First-principles data

rhombohedral graphite (C) (R-3m), -2.4% biaxial strain in the (0001) plane by rev-vdW-DF2 => volume 8 Å³/atom [experiment: unstrained C (R-3m): volume 8.74 Å³/atom (diffraction)]
tetragonal ordered PbS₀.₂₅Se₀.₅Te₀.₂₅ (P4/mmm), under biaxial strain of +0.5% in the (001) plane by DFT-PBEsol => volume 29 Å³/atom
cubic Sr₃MgO (Pm-3m) by r2SCAN+D3(BJ) => volume 30 Å³/atom
monoclinic Sb₂S₃ (P2₁/m) by MACE-MPA-0 (machine-learned potential) (remark: doubtful: it relaxed to a cell whose proportions differ from the given one's by over 8%) => volume 28 Å³/atom [experiment: Sb2S3 (Pnma): volume 24.22 Å³/atom (128 K, diffraction)]
orthorhombic ordered Ba₀.₅Ca₀.₅AgSn (Imm2), under biaxial strain of -0.75% in the (100) plane by DFT (r2SCAN) => volume 27 Å³/atom
orthorhombic CoSe2 (Pnnm) by DFT-PBEsol => volume 16 Å³/atom [experiment: CoSe2 (Pa-3): volume 16.76 Å³/atom (diffraction)]
tetragonal ordered Mg₀.₂₅Zn₀.₇₅Te (P-4m2) by DFT-PBEsol => volume 29 Å³/atom
cubic Ru₃Rh (Pm-3m) by DFT (r2SCAN) => volume 14 Å³/atom
trigonal NbGaN₂ (P3m1) by DFT (r2SCAN) => volume 12 Å³/atom
monoclinic IrSbP (P2₁/c), under biaxial strain of +3% in the (001) plane by r2SCAN+SOC => volume 20 Å³/atom
rhombohedral Y₂TeH₄ (R-3m) by r2SCAN+D3(BJ) => volume 14 Å³/atom
hexagonal CaRh₃GaGe (P-6m2) by DFT-PBEsol => volume 17 Å³/atom
monoclinic BaAg₂SiTeS₂Se (Cm) by SevenNet-0 (machine-learned potential) => volume 27 Å³/atom
cubic AlNbO₄ (F-43m), at 8 gigapascals by DFT (r2SCAN) => volume 22 Å³/atom
monoclinic Sb₃AsS₂Se₄ (Cm) by rVV10 => volume 26 Å³/atom
Cu2InGaSe4 (I-4) by DFT (r2SCAN) => volume 25 Å³/atom
rhombohedral Ba₂BiSbO₆, under biaxial strain of +1% in the (0001) plane by PET-OMAD-S (machine-learned potential) => volume 16 Å³/atom [experiment: unstrained Ba2BiSbO6 (R-3): volume 15.66 Å³/atom (diffraction)]
rhombohedral HgZn₂S₃ (R3m) by MACE-MPA-0 (machine-learned potential) => volume 22 Å³/atom
orthorhombic WNi₂ (Immm) by HISS => volume 12 Å³/atom
LiIr (P-6m2) by AM05 => volume 13 Å³/atom [experiment: volume 13.36 Å³/atom (diffraction)]
tetragonal Hf₂RhAu₃ (P4mm), uniaxial strain ε = -1% along [110] by DFT (LDA) => volume 17 Å³/atom
monoclinic LaHO₂ (P2₁/m) by DFT-PBEsol => volume 13 Å³/atom
zincblende CdS, uniaxial strain ε = +0.8% along [111] by DFT-PBEsol => volume 25 Å³/atom [experiment: unstrained CdS (F-43m): volume 24.81 Å³/atom (diffraction)]
zincblende GaN, under biaxial strain of +1% in the (110) plane by DFT-PBEsol => volume 12 Å³/atom [experiment: unstrained GaN (P63mc): volume 11.52 Å³/atom (diffraction)]